Simulation summary

Within DFT-LDA, a neutral gallium antisite on the indium site (site 1 of 2) in In2GaAl5N8 (Cm, #8) (32-atom simulation cell) is found to have a calculated widest gap near the Fermi level of 2.153 eV and a calculated gap between filled and empty levels of 2.153 eV. Within HISS, 2H-BaNiO3 (P63/mmc) is found to have a calculated widest gap near the Fermi level of 4.016 eV and a calculated gap between filled and empty levels of 4.016 eV. Within r2SCAN50+SOC, BaSr3Ti4O12 (P4/mmm, #123) is found to have a calculated widest gap near the Fermi level of 6.749 eV and a calculated gap between filled and empty levels of 6.749 eV. Measurements on Ba0.25Sr0.75TiO3 (alloy, Pm-3m) find a band gap of 3.4 eV (film, UV-vis spectrophotometry). Within HSE06 hybrid DFT, a neutral oxygen-site vacancy (site 2 of 4) in SrCaU2O8 (P2/m, #10) (24-atom simulation cell) is found to have a calculated widest gap near the Fermi level of 1.518 eV, a calculated gap between filled and empty levels of 0.313 eV, a net spin moment of the cell of 2 μB and a largest spin moment on one atom of 0.799 μB. Boron incorporated on the zinc sublattice (site 3 of 3) in Ag2CdZn3Ga2S8 (P1, #1) (1-in-6 replacement) was studied in HSE06 hybrid DFT, where its calculated widest gap near the Fermi level equals 2.385 eV and its calculated gap between filled and empty levels equals 0.000 eV. Platinum incorporated on the silver sublattice (site 3 of 3) in Ag3P11 (Cm, #8) (1-in-6 replacement) was studied in r2SCAN meta-GGA, where its calculated widest gap near the Fermi level equals 0.683 eV and its calculated gap between filled and empty levels equals 0.000 eV. Mercury incorporated on the aluminum sublattice (4-fold site) in brownmillerite Ca2Al2O5 (1-in-8 replacement) was studied in DFT-LDA (remark: doubtful: the moment doesn't fit the electron count, so bands are partly filled on this k-mesh), where its calculated widest gap near the Fermi level equals 2.972 eV and its calculated gap between filled and empty levels equals 0.000 eV. Tin incorporated on the bismuth sublattice in orthorhombic BiCrO3 (1-in-8 replacement) was studied in r2SCAN meta-GGA (remark: not the ground state; doubtful), where its calculated widest gap near the Fermi level equals 0.602 eV. In the lab, undoped BiCrO3 (C2/c) shows a band gap of 2.7 eV (approximate value). Within DFT-LDA, arsenic incorporated on the selenium sublattice in Ga2SeTe2 (Cc, #9) (1-in-6 replacement) (remark: doubtful) is found to have a calculated widest gap near the Fermi level of 0.352 eV. In the lab, undoped Ga2SeTe2 (defect zincblende with ordered vacancy planes, F-43m) shows a band gap of 1.22 eV (optical transmission and reflectance). Selenium incorporated on the oxygen sublattice in Sr4NiO6 (R-3c, #167) (with 8.33% selenium) was studied in HSE06 hybrid DFT (remark: doubtful: the moment doesn't fit the electron count, so bands are partly filled on this k-mesh), where its calculated widest gap near the Fermi level equals 0.397 eV, its calculated gap between filled and empty levels equals 0.000 eV, its net spin moment of the cell equals 1 μB and its largest spin moment on one atom equals 0.754 μB. Within DFT-LDA, a neutral tellurium-site vacancy (6-fold site) in a sheet of Te2Se (48-atom simulation cell) (remark: doubtful: the cells may differ in a second way, such as a distortion that only some of them made, so their differences needn't come from the stated change) is found to have a calculated widest gap near the Fermi level of 0.763 eV and a calculated gap between filled and empty levels of 0.763 eV. Within HSE06 hybrid DFT, Cd10SSe5Te4 (P1, #1) is found to have a calculated widest gap near the Fermi level of 0.958 eV and a calculated gap between filled and empty levels of 0.958 eV. Within r2SCAN meta-GGA, Te substituting for S (site 2 of 4) in Cu2ZnSiS4 (Pc) (1 in 16) is found to have a calculated widest gap near the Fermi level of 1.992 eV and a calculated gap between filled and empty levels of 1.992 eV. Experiment gives undoped Cu2ZnSiS4 (α, orthorhombic) a band gap of 3.25 eV. Within GGA-PBEsol, Pb4Cd2Se3Te3 (Cm, #8) is found to have a calculated widest gap near the Fermi level of 0.366 eV and a calculated gap between filled and empty levels of 0.366 eV. MgCd2HgSe4 (Pmm2, #25) was studied in PBEsol+D3, where its calculated widest gap near the Fermi level equals 0.553 eV and its calculated gap between filled and empty levels equals 0.553 eV. Within rev-vdW-DF2, a neutral germanium-site vacancy (site 3 of 3) in Sn4Ge4SSe7 (Pm, #6) (32-atom simulation cell) is found to have a calculated widest gap near the Fermi level of 0.778 eV and a calculated gap between filled and empty levels of 0.000 eV. Within LAK, RbCaH3 (Pm-3m) is found to have a calculated widest gap near the Fermi level of 3.908 eV and a calculated gap between filled and empty levels of 3.908 eV. Within AK13, CaHe2ZrF6 (Fm-3m) is found to have a calculated widest gap near the Fermi level of 7.542 eV and a calculated gap between filled and empty levels of 7.542 eV. Within HSE06 hybrid DFT, N substituting for S in galena (PbS) (Fm-3m) (1 in 16) is found to have a calculated widest gap near the Fermi level of 0.874 eV and a calculated gap between filled and empty levels of 0.000 eV. Measurements on undoped PbS (Fm-3m) find a band gap of 0.41 eV (bulk). Ra2YOsO6 (I4/mmm, #139) was studied in HSE12s (remark: not the ground state; doubtful: a hybrid seldom loses a moment, so this one has probably kept a false state from its start), where its calculated widest gap near the Fermi level equals 2.117 eV, its calculated gap between filled and empty levels equals 2.117 eV and its largest spin moment on one atom equals 0.000 μB. A neutral Lu vacancy in LuSi2NbO8 (I-4) (60-atom cell) was studied in revTPSS, where its calculated widest gap near the Fermi level equals 2.329 eV and its calculated gap between filled and empty levels equals 0.111 eV. Within GGA-PBEsol, scandium incorporated on the lutetium sublattice in Lu2MoO6 (I-42m, #121) (1-in-8 replacement) is found to have a calculated widest gap near the Fermi level of 3.294 eV and a calculated gap between filled and empty levels of 3.294 eV. RuSi15Ge16 (I-43m, #217) was studied in B1WC, where its calculated widest gap near the Fermi level equals 1.259 eV and its calculated gap between filled and empty levels equals 1.259 eV. Selenium incorporated on the sulfur sublattice (site 3 of 3) in Cd3S2Te (Fdd2, #43) (1-in-8 replacement) was studied in RS-DDH, where its calculated widest gap near the Fermi level equals 1.754 eV and its calculated gap between filled and empty levels equals 1.754 eV. Gd substituting for Ba in Ruddlesden-Popper Ba2ZrO4 (I4/mmm) (1 in 10) was studied in HSE06 hybrid DFT, where its calculated widest gap near the Fermi level equals 4.415 eV and its calculated gap between filled and empty levels equals 0.000 eV. KAg2FeV2O8 (P-3, #147) was studied in BEEF-vdW (remark: not the ground state), where its calculated widest gap near the Fermi level equals 0.889 eV and its calculated gap between filled and empty levels equals 0.889 eV. A neutral selenium antisite on the copper site (next to 1 Cu, 2 S, 2 Se and 2 Zr) in Cu2ZrSSeTe (P-1, #2) (24-atom simulation cell) was studied in r2SCANh, where its calculated widest gap near the Fermi level equals 0.877 eV and its calculated gap between filled and empty levels equals 0.000 eV. A neutral arsenic-site vacancy in Ca2MgPAs (Cmc21, #36) (30-atom simulation cell) was studied in HSE06 hybrid DFT, where its calculated widest gap near the Fermi level equals 0.728 eV, its calculated gap between filled and empty levels equals 0.186 eV, its net spin moment of the cell equals 1 μB and its largest spin moment on one atom equals 0.041 μB. A neutral O vacancy (site 3 of 8) in HfTi2VO8 (Cm) (36-atom cell) was studied in GGA-PBEsol (remark: doubtful), where its calculated widest gap near the Fermi level equals 2.466 eV. Within r2SCAN meta-GGA, boron incorporated on the carbon sublattice (5-fold site) in Mg2C3 (C2/m, #12) (1-in-36 replacement) is found to have a calculated widest gap near the Fermi level of 1.389 eV and a calculated gap between filled and empty levels of 0.000 eV. A neutral aluminum-site vacancy (site 2 of 2) in Al2AsSb (Pmc21, #26) (64-atom simulation cell) was studied in HSE06 hybrid DFT, where its calculated widest gap near the Fermi level equals 0.757 eV and its calculated gap between filled and empty levels equals 0.000 eV. Tin incorporated on the phosphorus sublattice in Al2NP (R3m, #160) (1-in-7 replacement) was studied in HSE06+D3(BJ) (remark: doubtful: a hybrid seldom loses a moment, so this one has probably kept a false state from its start), where its calculated widest gap near the Fermi level equals 0.301 eV, its calculated gap between filled and empty levels equals 0.000 eV, its net spin moment of the cell equals 0.000 μB and its largest spin moment on one atom equals 0.000 μB.